GaAl₃Sb₂As₂ in Pm, no. 6, -1% uniaxial strain along [010]
functional: r2SCAN
volume: 25.8 Å³/atom

SrBaRu₂O₆ in I-42m, no. 121
functional: r2SCAN+rVV10
computed band gap: 0.00 eV

RhIrO₄ in Cmmm, no. 65, +1% biaxial strain in the (100) plane
functional: PBE
density of states within about 0.2 eV of the Fermi level: 0.553 states/eV per atom
energy relative to the unstrained cell: 3.784 meV/atom
mean in-plane stress, positive in tension: 5.731 GPa

Ta₂Se₅ in Pmmn, no. 59
functional: PBEsol
remark: without LO-TO splitting
highest zone-center phonon frequency: 345 cm-1

MgSiN₂ in P3m1, no. 156
functional: r2SCAN0
computed smallest direct gap: 3.771 eV
expt.: MgSiN2 (Pna21): smallest direct gap 6.35 eV (film, optical transmittance)

InSb3Te6, sheet
functional: BLYP
remark: doubtful
electron affinity: 4.39 eV

Fe₂CoCu in P2/m, no. 10
functional: PBE
volume: 11.6 Å³/atom

Mn₂AuNiSb₂ in P-62m, no. 189
functional: PBEsol
density: 9.453 g/cm³
mean distance to the nearest neighbour: 2.633 Å
lattice constant a: 6.872 Å
lattice constant c: 7.848 Å
mean distance from the Au site to its 12 nearest neighbours: 2.998 Å

Pb₂ZrNbO₆ in I4mm, no. 107
functional: PBE
computed band gap: 0.00 eV

NiGe in F-43m, no. 216
functional: LDA
volume: 17.2 Å³/atom
expt.: NiGe (Pnma): volume 13.40 Å³/atom (diffraction)

HfTiZr₂O₈ in P-1, no. 2, +3% biaxial strain in the (001) plane
functional: PBEsol
energy relative to the unstrained cell: 21.17 meV/atom
mean in-plane stress, positive in tension: 9.308 GPa

InGaP2 in P3m1, -1.5% biaxial strain in the (0001) plane
functional: r2SCAN
volume: 22.4 Å³/atom

rock-salt LaAs in Fm-3m
functional: PBEsol
volume: 28.5 Å³/atom
expt.: volume 28.72 Å³/atom (diffraction)

Sc₂O₃ in R3m, no. 160
functional: r2SCAN
energy relative to the Pna21 structure: 53.28 meV/atom

RhPt₂Pd₂Au₃ in P2/m, no. 10, -3% biaxial strain in the (001) plane, other dimensions held
functional: LDA
density of states within about 0.2 eV of the Fermi level: 1.223 states/eV per atom

Sc5InN6 in C2/m, -0.5% biaxial strain in the (100) plane
functional: WC
energy relative to the unstrained cell: 0.819 meV/atom
mean in-plane stress, positive in tension: -2.300 GPa

WTiSi2 in Pmc21, +2% uniaxial strain along [001]
functional: MACE-MPA-0 (machine-learned potential)
remark: doubtful: it relaxed to a cell whose proportions differ from the given one's by over 8%
volume: 14.2 Å³/atom

marcasite RuP₂
functional: PET-MAD-S 1.6 (machine-learned potential)
volume: 14.6 Å³/atom
expt.: volume 14.42 Å³/atom (diffraction)

wurtzite CuI, +2% uniaxial strain along [0001]
functional: PBE
mean transverse strain: -0.505 %

ZrTaNbN3 in C2/c, +1% uniaxial strain along [001]
functional: revPBE
density of states within about 0.4 eV of the Fermi level: 0.347 states/eV per atom

Ca₂CuGe in Amm2, no. 38
functional: PBE
density of states within about 0.2 eV of the Fermi level: 0.567 states/eV per atom
mean Fermi velocity: 3.730 10⁵ m/s

TaVCrC in P-3m1, no. 164
functional: PET-OMat-S (machine-learned potential)
volume: 12.7 Å³/atom

WN in P63/mmc
functional: PBEsol
lattice constant a: 2.823 Å
lattice constant c: 5.749 Å
density: 16.55 g/cm³
mean distance to the nearest neighbour: 2.173 Å
shortest distance from W to another atom: 2.173 Å
expt.: WN (phase not stated): density 15940 kg/m³

WRu₃O₈ in Cmmm, no. 65
functional: LDA
density of states within about 0.4 eV of the Fermi level: 0.516 states/eV per atom

marcasite-type RuAs₂, at 4 GPa
functional: HSEsol
computed band gap: 1.07 eV
expt.: RuAs2 (Pnnm) at ambient pressure: optical gap 0.8 eV (300 K, direct, approximate)

EuBaHfTiO₆ in F-43m, no. 216, -3% biaxial strain in the (001) plane
functional: PBE
net magnetic moment: 0.70 μB/atom

HfWN₂ in P3m1, no. 156
functional: PBEsol
density of states within about 0.4 eV of the Fermi level: 0.324 states/eV per atom

In₂GaSb₃ in P3m1, no. 156
functional: PBEsol
elastic constant C33: 86.58 GPa
elastic constant C44: 20.41 GPa
Poisson's ratio (Hill average): 0.284
Vickers hardness (empirical estimate): 3.433 GPa
longitudinal speed of sound in a polycrystal: 3.653 km/s
transverse speed of sound in a polycrystal: 2.007 km/s

ordered Ga₀.₅Al₀.₅N in P3m1, no. 156
functional: PBEsol
static dielectric constant: 9.4

SnSSe in P3m1, no. 156, on the lattice of GeSSe
functional: PET-MAD-S 1.6+D3(BJ) (machine-learned potential)
elastic constant C44: 13.21 GPa

ordered Sc₀.₅Ga₀.₅N in R-3m, no. 166
functional: PBE
static dielectric constant: 53.0

In₂AlSb₃ in P-3m1, no. 164
functional: r2SCAN
volume: 26.6 Å³/atom